PBEsol gives the (10-10) surface of InAlO3 (P63/mmc) (8.5 Å film) a VBM depth below vacuum of 5.79 eV.

WC predicts that a (100) slab of TiTaSi2 (Immm, #71) (7.1 Å film) (remark: doubtful) has a mean density of states in a window of roughly ±0.2 eV centred on E_F of 0.688 states/eV per atom.

PBE+D3(BJ) predicts that a sheet of Sb2Te3 (R-3m) (3 layers) has a VBM depth below vacuum of 4.56 eV.

Experiment gives BN (F-43m) a volume of 5.91 Å³/atom (diffraction). r2SCAN predicts that BN (F-43m) has a volume per atom of 5.9 Å3/atom.

BLYP gives PbCdTe2 (R-3m, #166) (remark: doubtful) a mean density of states in a window of roughly ±0.2 eV centred on E_F of 0.097 states/eV per atom.

PBE gives a film, in (11-20) orientation, of CoAg (about 8 Å thick ({110} on the underlying cubic axes), with Ru for the outermost Ag) an average nearest-neighbor distance ⟨d_NN⟩ of 2.509 Å, a thickness d from the bottommost to the topmost atom of 6.722 Å and a distance from a substituted site to the nearest host atom in the film of 2.648 Å.

MACE-MPA-0 (machine-learned potential) gives a (0001) slab of ordered Mg0.75Cd0.25 (P63/mmc, #194) (7.7 Å film) a surface energy σ of 0.55 J m⁻².

When TaCl4 (C2/m) is measured, the formation enthalpy is -705 kJ/mol (monoclinic, 298 K). LDA gives tantalum tetrachloride (TaCl4) (C2/m, #12) (remark: doubtful: it includes the strain energy of another functional's geometry) a ΔH_f of -1.52 eV per atom.

r2SCAN gives a (100) slab of tungsten diphosphide (WP2) (C2/m, #12) (7.4 Å film) (remark: doubtful: it includes the strain energy of another functional's geometry) a surface energy σ of 1.66 J m⁻².

PBE predicts that a F_{O} center in InLiO (P4/mmm, #123) (1 in 8) has a mean density of states in a window of roughly ±0.4 eV centred on E_F of 0.148 states/eV per atom.

PBE predicts that PbSn (F-43m, #216) has a mean density of states in a window of roughly ±0.4 eV centred on E_F of 0.213 states/eV per atom.

As measured, MgAg (B2, Pm-3m) has a formation enthalpy of -37.6 kJ/mol. LDA predicts that MgAg (R-3m, #166) has a ΔH_f of -0.13 eV per atom.

r2SCAN predicts that a Ni_{Mn} center in Mg3MnO4 (C2/m, #12) (1 in 6) has a total magnetic moment per cell of 3 μ_B and a maximum spin magnetic moment on a single atom of 4.160 μ_B.

PBEsol predicts that a B_{Si} center (site 2 of 5) in Pb3Si5 (Pmm2, #25) (1 in 20) has a substitution energy of 0.33 eV.

LAK predicts that a (11-20) slab of ordered Ga0.5Al0.5P (R3m, #160) (5.8 Å film) has a VBM depth below vacuum of 5.89 eV.

PBEsol predicts that the (010) surface of Ni3AgZn4 (Cmmm) (18.0 Å film) has a work function φ of 4.49 eV.

r2SCAN gives a Bi_{Se} center (site 2 of 2) in ordered CdS0.6Se0.4 (Cm, #8) (25% Bi) a computed energy gap between occupied and unoccupied states of 0.000 eV.

LDA predicts that a 2D form of ordered GeS0.5Se0.5 (Pmc21, #26) (3 layers) (remark: doubtful) has a CBM depth below vacuum of 4.06 eV.

AM05 predicts that a H_{i}× center in Li4Sr (P63/mmc, #194) (30-atom cell) has a mean density of states in a window of roughly ±0.4 eV centred on E_F of 0.606 states/eV per atom.

LDA predicts that a Nb_{Ti} center in ordered Zr0.5Ti0.5O2 (Pmma, #51) (25% Nb) (remark: doubtful) has a total magnetic moment per cell of 0.000 μ_B and a maximum spin magnetic moment on a single atom of 0.000 μ_B.

optB88-vdW gives In4Ga4Sb3AsBi4 (R3m, #160) (remark: doubtful: it includes the strain energy of another functional's geometry) a ΔE_mix vs. R3m InGaSbBi and R3m InGaAsBi of 11.53 meV per atom.

LDA gives a 2D form of beta-gallium(II) sulfide (P63/mmc, #194) (1 layer) a CBM depth below vacuum of 4.13 eV.

WC gives a (0001) slab of LiHg3 (P63/mmc, #194) (7.1 Å film) a mean density of states in a window of roughly ±0.2 eV centred on E_F of 0.408 states/eV per atom.

PBEsol+D3 predicts that a V_{Ga}× center in Na2GaAlO4 (Pc, #7) (32-atom cell, from the pure elements) (remark: doubtful: it includes the strain energy of another functional's geometry) has an E_form of 10.22 eV.